When SnPb2SiO8 (Immm) is calculated with SevenNet-l3i5 (machine-learned potential), the atomic volume is 12.4 Å³ per atom.

When As$_{2}$Cu$_{2}$Hf (P-3m1) is calculated with GGA-PBEsol, the atomic volume is 16.6 Å³ per atom.

When FH$_{2}$RbSr (P4/mmm) is calculated with GGA-PBEsol, the atomic volume is 21.2 Å³ per atom.

We ran PET-OMat-S (machine-learned potential) on CaLa2PtAl3Ge2 (Amm2) and found that its atomic volume is 22.1 Å³ per atom.

When Au3Cu (Pm-3m) is measured, the volume is 15.76 Å³/atom (diffraction). When Au$_{3}$Cu (I4/mmm) is calculated with HSE06, the atomic volume is 16.3 Å³ per atom.

Experiment gives Cu2MgS4Si (Pmn21) a volume of 18.83 Å³/atom (293 K, diffraction). When Cu$_{2}$MgS$_{4}$Si (Pc) is calculated with HSE06, the atomic volume is 19.0 Å³ per atom.

When CuSi (Immm) (at a pressure of 7.5 GPa) is calculated with GGA-PBEsol, the atomic volume is 13.0 Å³ per atom.

Experiment gives MgTe2 (Pa-3) a volume of 28.89 Å³/atom (diffraction). We ran r²SCAN on magnesium ditelluride (MgTe$_{2}$) (Pnnm) and found that its atomic volume is 30.5 Å³ per atom.

We ran B3PW91 on CaMg$_{2}$P$_{2}$ (P-3m1) (uniaxial strain ∥ [0001]: -1.2%) and found that its atomic volume is 21.4 Å³ per atom.

We ran HISS on CuSnY (P6$_{3}$mc) and found that its atomic volume is 21.6 Å³ per atom.

When Br$_{2}$ClK (R-3m) is calculated with LDA, the atomic volume is 41.3 Å³ per atom.

We ran HISS on ordered Cd$_{0.5}$Hg$_{0.5}$Se$_{0.5}$S$_{0.5}$ (Cc) and found that its atomic volume is 26.9 Å³ per atom.

We ran GGA-PBEsol on CdPbSe$_{4}$Sn$_{2}$ (C2/m) and found that its atomic volume is 25.9 Å³ per atom.

We ran GGA-PBEsol on AuCu$_{5}$In$_{2}$ (I4/mmm) and found that its atomic volume is 14.4 Å³ per atom.

When ordered La$_{3}$As$_{1.5}$P$_{0.5}$ (Cm) is calculated with HISS, the atomic volume is 33.5 Å³ per atom.

When Al5N2P3 (R3m) is calculated with optB88-vdW, the atomic volume is 16.4 Å³ per atom.

When Li5PS (P4/mmm) is calculated with r²SCAN+D3(BJ)-ATM, the atomic volume is 13.8 Å³ per atom.

We ran r²SCAN on In$_{2}$MgP$_{2}$ (R-3m) and found that its atomic volume is 22.8 Å³ per atom.

We ran GGA-PBEsol on BiO$_{4}$Rb$_{2}$Sb (C2) (uniaxial strain ∥ [100]: +1.5%) and found that its atomic volume is 20.9 Å³ per atom.

When ordered In$_{0.6}$Ga$_{0.4}$As (Imm2) is calculated with PET-OMAD-S (machine-learned potential), the atomic volume is 25.9 Å³ per atom.

Measurements on unstrained Ga2O3 (C2/m) find a volume of 10.44 Å³/atom (273 K, diffraction). When alpha-gallia (R-3c) (uniaxial strain ∥ [1-100]: +4.5%) is calculated with GGA-PBEsol, the atomic volume is 9.9 Å³ per atom.

We ran PBEsol+D3(BJ) on GaIn$_{2}$P$_{3}$ (P3m1) (-2.25% equibiaxial strain in (0001)) and found that its atomic volume is 22.4 Å³ per atom.

When Ge$_{2}$VW$_{3}$ (P4/mmm) is calculated with MACE-MPA-0 (machine-learned potential), the atomic volume is 14.7 Å³ per atom.

We ran r²SCAN on AgCd$_{2}$Pt (Pmmm) and found that its atomic volume is 17.8 Å³ per atom.